{"formula": "CoCuSn2 intermetallic", "sg": "P-3m1", "xc": "r²SCAN", "electronic density of states near the Fermi level (within about 0.2 eV) [states/eV per atom]": 0.583, "mean carrier speed at the Fermi energy [10⁵ m/s]": 5.914}
{"formula": "hafnium zirconium nitride HfZr4N5", "sg": "I4/m", "case": "-1% uniaxial strain along [001]", "xc": "GGA-PBEsol", "electronic density of states near the Fermi level (within about 0.2 eV) [states/eV per atom]": 0.312, "strain energy [meV atom⁻¹]": 2.375, "uniaxial tensile stress (negative in compression) [GPa]": -6.264}
{"formula": "AuZn2 intermetallic", "sg": "I4/mmm", "xc": "BLYP", "electronic density of states near the Fermi level (within about 0.2 eV) [states/eV per atom]": 0.281, "mean carrier speed at the Fermi energy [10⁵ m/s]": 12.66}
{"formula": "niobium tungsten oxide NbWO4", "sg": "I-4m2", "case": "+0.8% biaxial strain in the (001) plane", "xc": "MS2", "electronic density of states near the Fermi level (within about 0.2 eV) [states/eV per atom]": 0.245}
{"formula": "Ta2NbMoP4", "sg": "P3m1", "case": "+1.5% biaxial strain in the (0001) plane", "xc": "GGA-PBEsol", "electronic density of states near the Fermi level (within about 0.2 eV) [states/eV per atom]": 0.299, "strain energy [meV atom⁻¹]": 5.841, "average of the two in-plane principal stresses (tension taken as positive) [GPa]": 4.283}
{"formula": "MgCu2", "sg": "I4/mmm", "xc": "r²SCAN+D3(BJ)", "electronic density of states near the Fermi level (within about 0.2 eV) [states/eV per atom]": 0.319, "mean carrier speed at the Fermi energy [10⁵ m/s]": 10.41}
{"formula": "WFeZn2 intermetallic", "sg": "P4/mmm", "xc": "r²SCAN", "electronic density of states near the Fermi level (within about 0.2 eV) [states/eV per atom]": 0.407, "mean carrier speed at the Fermi energy [10⁵ m/s]": 5.271, "spin polarization near the Fermi level [%]": -21.41, "largest local spin magnetic moment μ_spin [μ_B]": 2.843}
{"formula": "RuCuAl4 intermetallic", "sg": "P4/mmm", "case": "+4.5% shear strain between [100] and [001]", "xc": "GGA-PBE", "electronic density of states near the Fermi level (within about 0.2 eV) [states/eV per atom]": 0.342}
{"formula": "Nb2CO2", "case": "sheet, +2% biaxial strain in its plane", "xc": "GGA-PBEsol", "electronic density of states near the Fermi level (within about 0.2 eV) [states/eV per atom]": 0.197, "strain energy [meV atom⁻¹]": 15.12, "mean in-plane stress (σxx + σyy)/2 (negative in compression) [N/m]": 7.283}
{"formula": "NiCu2Zn intermetallic", "sg": "P4/mmm", "case": "at 4 GPa", "xc": "GGA-PBEsol", "electronic density of states near the Fermi level (within about 0.2 eV) [states/eV per atom]": 0.281, "mean carrier speed at the Fermi energy [10⁵ m/s]": 6.348}
{"formula": "chromium molybdenum nitride CrMoN2", "sg": "P-3m1", "case": "-1.2% biaxial strain in the (0001) plane", "xc": "GGA-PBE", "remark": "doubtful", "electronic density of states near the Fermi level (within about 0.2 eV) [states/eV per atom]": 0.670, "mean carrier speed at the Fermi energy [10⁵ m/s]": 4.480, "strain energy [meV atom⁻¹]": 5.673, "average of the two in-plane principal stresses (tension taken as positive) [GPa]": -8.401}
{"formula": "RuCu2 intermetallic", "sg": "I4/mmm", "xc": "DFT-LDA", "electronic density of states near the Fermi level (within about 0.2 eV) [states/eV per atom]": 0.825, "mean carrier speed at the Fermi energy [10⁵ m/s]": 4.264}
{"formula": "Sn2SiGe3", "sg": "Imm2", "case": "+1% biaxial strain in the (001) plane", "xc": "RPBE", "electronic density of states near the Fermi level (within about 0.2 eV) [states/eV per atom]": 0.044}
{"formula": "RuPt intermetallic", "sg": "R-3m", "case": "+1% biaxial strain in the (0001) plane", "xc": "DFT-LDA", "electronic density of states near the Fermi level (within about 0.2 eV) [states/eV per atom]": 1.344, "mean carrier speed at the Fermi energy [10⁵ m/s]": 4.603, "strain energy [meV atom⁻¹]": 5.559, "average of the two in-plane principal stresses (tension taken as positive) [GPa]": 6.469}
{"formula": "Sr2PdMgO4", "sg": "P4/mmm", "xc": "DFT-LDA", "electronic density of states near the Fermi level (within about 0.2 eV) [states/eV per atom]": 0.430}
{"formula": "cobalt platinum palladium silicide CoPtPd2Si4", "sg": "Pm", "case": "+1.5% uniaxial strain along [001], other dimensions held", "xc": "WC", "electronic density of states near the Fermi level (within about 0.2 eV) [states/eV per atom]": 0.276}
{"formula": "Ir2PtNiAl4 intermetallic", "sg": "Pm", "xc": "GGA-PBE", "electronic density of states near the Fermi level (within about 0.2 eV) [states/eV per atom]": 0.394}
{"formula": "hcp Ag", "case": "+3% biaxial strain in the (0001) plane, other dimensions held", "xc": "GGA-PBEsol", "electronic density of states near the Fermi level (within about 0.2 eV) [states/eV per atom]": 0.294, "mean carrier speed at the Fermi energy [10⁵ m/s]": 12.90, "average of the two in-plane principal stresses (tension taken as positive) [GPa]": 6.568}
{"formula": "AuIn3 intermetallic", "sg": "Pm-3n", "case": "on the lattice of AuTl3", "xc": "r²SCAN", "electronic density of states near the Fermi level (within about 0.2 eV) [states/eV per atom]": 0.390}
{"formula": "tantalum tungsten nitride TaWN2", "sg": "P3m1", "xc": "GGA-PBE", "electronic density of states near the Fermi level (within about 0.2 eV) [states/eV per atom]": 0.619}
{"formula": "ThAu2 intermetallic", "sg": "P6/mmm", "xc": "WC", "electronic density of states near the Fermi level (within about 0.2 eV) [states/eV per atom]": 0.622, "mean carrier speed at the Fermi energy [10⁵ m/s]": 4.793}
{"formula": "zirconium tungsten carbide ZrWC2", "sg": "Pmm2", "xc": "GGA-PBE", "electronic density of states near the Fermi level (within about 0.2 eV) [states/eV per atom]": 0.775, "mean carrier speed at the Fermi energy [10⁵ m/s]": 2.868}
{"formula": "InB3N2P2", "sg": "Cm", "xc": "r²SCAN+rVV10", "electronic density of states near the Fermi level (within about 0.2 eV) [states/eV per atom]": 0.144}
{"formula": "ReWS2Se2", "sg": "P-6m2", "xc": "GGA-PBE", "electronic density of states near the Fermi level (within about 0.2 eV) [states/eV per atom]": 0.405, "spin polarization near the Fermi level [%]": 17.34, "largest local spin magnetic moment μ_spin [μ_B]": 0.457}
{"formula": "Hf2Nb3N5", "sg": "R-3m", "xc": "GGA-PBE", "remark": "doubtful", "electronic density of states near the Fermi level (within about 0.2 eV) [states/eV per atom]": 0.440}
{"formula": "Nb3ZrHfCN4", "sg": "Imm2", "xc": "GGA-PBE", "electronic density of states near the Fermi level (within about 0.2 eV) [states/eV per atom]": 0.416}
{"formula": "NbTiN2", "sg": "P-6m2", "xc": "GGA-PBEsol", "electronic density of states near the Fermi level (within about 0.2 eV) [states/eV per atom]": 0.452, "mean carrier speed at the Fermi energy [10⁵ m/s]": 3.751, "Drude ħω_p (rms average over x, y and z) [eV]": 4.373, "bare in-plane plasma frequency ωp,ab [eV]": 3.537, "ωp ∥ c [eV]": 5.688, "orientation-averaged ρλ product [10⁻¹⁶ Ω m²]": 10.87, "measured": "Ti0.5Nb0.5N (alloy, Fm-3m): plasma energy = 8.57 eV (film, ellipsometry)"}
{"formula": "molybdenum zirconium carbide MoZrC2", "sg": "P3m1", "xc": "GGA-PBEsol", "electronic density of states near the Fermi level (within about 0.2 eV) [states/eV per atom]": 0.467}
{"formula": "delafossite AlAuO2", "sg": "R-3m", "xc": "GGA-PBE", "remark": "doubtful", "electronic density of states near the Fermi level (within about 0.2 eV) [states/eV per atom]": 0.040}
{"formula": "Pt2Al3 intermetallic", "sg": "P-3m1", "case": "-2.4% biaxial strain in the (0001) plane, other dimensions held", "xc": "GGA-PBE", "electronic density of states near the Fermi level (within about 0.2 eV) [states/eV per atom]": 0.165}
{"formula": "rock-salt InN", "xc": "revPBE", "remark": "doubtful", "electronic density of states near the Fermi level (within about 0.2 eV) [states/eV per atom]": 0.016}
{"formula": "zirconium iron telluride Zr6FeTe2", "sg": "P-62m", "case": "-1.5% uniaxial strain along [1-100]", "xc": "GGA-PBEsol", "electronic density of states near the Fermi level (within about 0.2 eV) [states/eV per atom]": 0.869, "strain energy [meV atom⁻¹]": 2.400}